Crystal; Space group; System; Theory; Remark; Atomic volume [Å³/atom]; measured
ScRhIr2; P4/mmm; -; HSE; -; 15; -
SnHgAg2STe3; Cm, monoclinic; -; CAM-B3LYP+SOC; -; 32; -
GaCoFeCrC; Pmmm, orthorhombic; -; HSE; doubtful; 12; -
anticotunnite lithium oxide; -; uniaxial strain ε = -0.5% along [010]; AM05; -; 8; unstrained Li2O (Fm-3m): volume 8.19 Å³/atom (diffraction)
YGaAl2N4; Pmm2; +2.4% uniaxial strain along [010]; HSE; -; 12; -
ZrReSe3Te; P3m1; at 4 GPa; rVV10; -; 23; -
InBa3O; Pm-3m, cubic; +2% equibiaxial strain in (001); r²SCAN; -; 34; -
WSi2C3; Imm2, orthorhombic; uniaxial strain ε = +1.5% along [001]; GGA-PBEsol; -; 11; -
zinc-blende beryllium telluride; -; uniaxial strain ε = +1.5% along [001]; r²SCAN; -; 23; -
CaZnPtGe2; I-4m2; -; BLYP; -; 20; -
Mg3GeN3; R-3, rhombohedral; -; HSE; -; 13; -
AuSc2Zn; Fm-3m, cubic; -; DFT-LDA; -; 18; -